Computed values

We ran DFT-r2SCAN on MnMoP (space group Pnma) and found that its maximum on-site magnetic moment is 2.31 Bohr magnetons, its magnetic polarization J is 0.00 T, its magnitude of the spin polarization at the Fermi level is 0.0 % and its energy change from FM to the most stable non-FM ordering is -78 meV per magnetic atom.
When YbLiAs (space group Pnma) is calculated with DFT-r2SCAN, the crystal density is 7.10 g/cm³, the cohesion energy is 3.36 eV per atom and the DOS at the Fermi level is 0.19 per eV per atom.
When lithium perchlorate (space group Cc) is calculated with r2SCAN+rVV10, the mean atomic volume is 12.1 A^3/atom. Experimentally, LiClO4 (Pnma) has a volume of 12.05 Å³/atom (diffraction).
When HgTl2GeSe4 (space group I-42m) is calculated with DFT-r2SCAN, the theoretical Eg^dir is 1.10 eV.
When VOF2 (space group Ima2) is calculated with DFT-PBE, the mean atomic volume is 13.3 A^3/atom.
When CrO5S (space group P-1) is calculated with PET-OMat, harmonic (on a structure that the potential relaxed and DFT didn't), the MLIP-predicted lowest ω_opt(Γ) (< 0 if imaginary) is 10 cm⁻¹, the maximum phonon frequency at Γ from a machine-learned interatomic potential (no NAC) is 1090 cm⁻¹, the lowest cell-doubling zone-boundary phonon frequency (MLIP, imaginary modes shown as negative) is -33 cm⁻¹, the frequency of the most unstable phonon mode with a machine-learned interatomic potential (negative, or 0 if all modes are stable) is -33 cm⁻¹ and the upper limit of the phonon spectrum predicted by an ML potential is 1109 cm⁻¹.
When PbLiCl3 (space group Ia-3) is calculated with r2SCAN+rVV10, the enthalpy of formation is -1.68 eV per atom.
When MnTcBr6 (space group P312) is calculated with r2SCAN+U, the total magnetic moment per atom is 0.25 μ_B/atom.